rhombohedral Y₂Au₃Si in R-3m by r2SCAN+SOC → E_f -0.65 eV/atom
monoclinic Ba₂Bi₂S₅ in C2/m by GGA-PBEsol → bulk elastic modulus 52 GPa
Ag2B2TeS2Se in C2 by GGA-PBEsol → bulk elastic modulus 80 GPa
hexagonal Ba₂NiAgAs₂ in P-6m2 by GGA-PBEsol → V/N 25.1 A^3/atom
CdI2-type palladium ditelluride, -2% [11-20] uniaxial strain by WC → electronic DOS in a window of about ±0.2 eV centered on the Fermi energy 0.490 states/eV per atom, average Fermi velocity 6.453 10⁵ m/s
tetragonal Ir₄NiPd₃Si₄ in I-42m by HSE → electronic DOS in a window of about ±0.4 eV centered on the Fermi energy 0.443 states/eV per atom
zinc-blende SiGe in F-43m by r²SCAN (remark: without LO-TO splitting) → maximum zone-center phonon frequency (no LO-TO splitting) 416 cm⁻¹; vs experiment: Si0.5Ge0.5 (diamond-type random alloy, Fd-3m): highest zone-centre phonon 490 cm⁻¹ (film, 300 K, Raman scattering)
cubic Rb₂ZrBr₆ in Fm-3m, lattice fixed to that of Rb₂ZrCl₆ by HSE06+BSE → lowest direct exciton binding energy 1.175 eV, optical gap (lowest bright exciton) 2.921 eV
trigonal SnGe₅ in P3m1 by HSE → electronic DOS in a window of about ±0.2 eV centered on the Fermi energy 0.015 states/eV per atom
wolframite indium niobate by r²SCAN → E_f -2.56 eV/atom
monoclinic GaAl₃PAs₃ in Cm, (010)-plane biaxial strain: -1.5%, cell clamped out of plane by LDA+SOC → calculated E_g^dir 1.452 eV
triclinic Si₃GeTe₄I₄ in P1 by PET-OMat-S+D3(BJ) (machine-learned potential) → lowest optical phonon frequency at Γ (imaginary shown as negative) 32.35 cm⁻¹